{"formula": "ScLuAl2O6", "sg": "P-3m1", "xc": "DFT-PBE", "average electron effective mass [m₀]": 0.42}
{"formula": "In5P3As2", "sg": "R3m", "observed": "In5P3As2 (alloy, F-43m): band gap = 0.93 eV (film, 4 K, photoluminescence)", "xc": "DFT (LDA)", "remark": "doubtful: the gap is so narrow that the bands may be crossed or inverted", "computed E_g (direct) [eV]": 0.101}
{"formula": "Mg4ZnCdO6", "sg": "Pm", "case": "under biaxial strain of +1% in the (001) plane", "xc": "DFT (r2SCAN)", "volume per atom [Å3/atom]": 10.2}
{"formula": "MoO3", "case": "2D sheet", "xc": "DFT-PBEsol", "ionization potential (IP) [eV]": 8.50}
{"formula": "CoAgAl2", "sg": "P4/mmm", "case": "constrained to the CoCuAl2 lattice", "xc": "DFT-PBEsol", "average nearest-neighbor distance ⟨d_NN⟩ [Å]": 2.456, "mean bond length between the Ag site and its 14 nearest neighbours [Å]": 2.742}
{"formula": "NbZrSi2O8", "sg": "P-4m2", "xc": "MACE-MPA-0 (machine-learned potential)", "volume per atom [Å3/atom]": 10.1}
{"formula": "YNbO4", "sg": "P2_1", "case": "under biaxial strain of -1% in the (001) plane", "observed": "unstrained YNbO4 (C2/c): band gap = 4.1 eV (powder, absorption edge and luminescence excitation)", "xc": "HSE06@PBE", "computed band gap E_g [eV]": 4.69}
{"formula": "Ga4AlP2As3", "sg": "R3m", "case": "-1% biaxial strain in the (0001) plane", "xc": "DFT (LDA)", "ε_zz (z normal to the (0001) plane) [%]": 0.490}
{"formula": "InAl3O6", "sg": "R3", "xc": "TPSS", "average electron effective mass [m₀]": 0.34}
{"formula": "In7N4P3", "sg": "R3m", "xc": "PET-MAD-S 1.6 (machine-learned potential)", "E_form [eV per atom]": -0.06}
{"formula": "CrNbS4", "sg": "Cmmm", "case": "under biaxial strain of -1.5% in the (001) plane", "xc": "DFT-PBEsol", "volume per atom [Å3/atom]": 18.0}
{"formula": "Ti4NbN5", "sg": "R-3m", "case": "-1.5% uniaxial deformation along [0001]", "xc": "GFN1-xTB (tight binding)", "strain energy per atom [meV per atom]": 1.414, "uniaxial stress (+ tensile, − compressive) [GPa]": -4.117}
{"formula": "Al3PAsSb", "sg": "Cm", "xc": "DFT-PBEsol", "G_VRH [GPa]": 36.97, "E_VRH [GPa]": 94.13}
{"formula": "MgTiNi2Bi2", "sg": "R3m", "case": "-1% biaxial strain in the (0001) plane", "xc": "DFT-PBEsol", "strain energy per atom [meV per atom]": 2.333, "mean in-plane stress (negative in compression) [GPa]": -1.913}
{"formula": "MgZn3O4", "sg": "P3m1", "case": "under biaxial strain of +2.4% in the (11-20) plane", "xc": "PET-OMat-S (machine-learned potential)", "lowest Γ-point phonon frequency excluding acoustic modes (imaginary reported as negative) [cm⁻¹]": 71.59}
{"formula": "Pd4Al3Ga", "sg": "R3", "xc": "PET-MAD-S 1.6 (machine-learned potential)", "remark": "without LO-TO splitting", "highest optical phonon frequency at Γ [cm⁻¹]": 320}
{"formula": "K3B2Nb3O12", "sg": "P31m", "case": "+0.8% biaxial strain in the (0001) plane", "observed": "unstrained K3B2Nb3O12 (P31m): volume = 13.16 Å³/atom (diffraction)", "xc": "SevenNet-l3i5 (machine-learned potential)", "volume per atom [Å3/atom]": 14.0}
{"formula": "AlB3N3P", "sg": "Pmm2", "case": "under 3 GPa", "xc": "DFT (LDA)", "remark": "doubtful", "directional harmonic mean hole mass ⟨1/m_h*⟩⁻¹ [m₀]": 0.464}
{"formula": "RuIr", "sg": "P4/mmm", "xc": "PW91", "volume per atom [Å3/atom]": 14.1}
{"formula": "tetragonal BaTiO3", "case": "-1% uniaxial deformation along [001]", "observed": "unstrained BaTiO3 (P4mm): highest zone-centre phonon = 515 cm⁻¹ (single crystal, Raman)", "xc": "rigid-ion Morse (force field)", "remark": "doubtful; without LO-TO splitting", "highest optical phonon frequency at Γ [cm⁻¹]": 651}
{"formula": "EuO", "sg": "Fm-3m", "case": "+0.5% uniaxial strain along [111]", "observed": "unstrained EuO (Fm-3m): saturation moment per atom = 3.45 μB", "xc": "PBE+U", "net magnetization [Bohr magnetons per atom]": 3.50}
{"formula": "ZrTiO4", "sg": "Cmmm", "case": "-0.8% biaxial strain in the (100) plane", "xc": "DFT-PBE", "maximum first-shell bond length around titanium [Å]": 1.995, "ε_zz (z normal to the (100) plane) [%]": 0.372}
{"formula": "Pb3CdTaP4", "sg": "P-43m", "case": "under 8 GPa", "xc": "WC", "volume per atom [Å3/atom]": 24.7}
{"formula": "HfZrSi2O8", "sg": "I-4", "case": "-2% uniaxial deformation along [001]", "xc": "DFT-PBEsol", "strain energy per atom [meV per atom]": 3.686, "uniaxial stress (+ tensile, − compressive) [GPa]": -5.959}
{"formula": "SnSiO4", "sg": "P-6m2", "xc": "DFT-PBE", "remark": "doubtful", "directional harmonic mean hole mass ⟨1/m_h*⟩⁻¹ [m₀]": 5.079}
{"formula": "ilmenite-type MgGeO3", "observed": "bulk modulus = 187 GPa (ilmenite)", "xc": "PET-OMat-S (machine-learned potential)", "bulk modulus B [GPa]": 163}
{"formula": "MnSnBi", "sg": "Fmmm", "xc": "DFT (LDA)", "E_form [eV per atom]": 0.22}
{"formula": "antiperovskite Rb3AuO", "sg": "Pm-3m", "xc": "DFT-PBEsol", "E_form [eV per atom]": -0.62}
{"formula": "TaWS4", "case": "2D sheet", "xc": "DFT-PBE", "average DOS within approximately ±0.2 eV of the Fermi level [states/eV per atom]": 0.408}
{"formula": "Ag3Cu3Sn2", "sg": "Pm", "case": "+0.75% uniaxial deformation along [010]", "xc": "PET-OMAD-S (machine-learned potential)", "strain energy per atom [meV per atom]": 0.128, "uniaxial stress (+ tensile, − compressive) [GPa]": 0.419}
{"formula": "CO2", "sg": "P3_221", "case": "under 9 GPa", "xc": "PET-OMAD-S+D3(BJ) (machine-learned potential)", "enthalpy relative to the P6222 phase [meV per atom]": -222.7}
{"formula": "Hg2NBr", "sg": "R3m", "case": "under 2 GPa", "xc": "hybrid DFT (HSE06)", "computed band gap E_g [eV]": 0.00}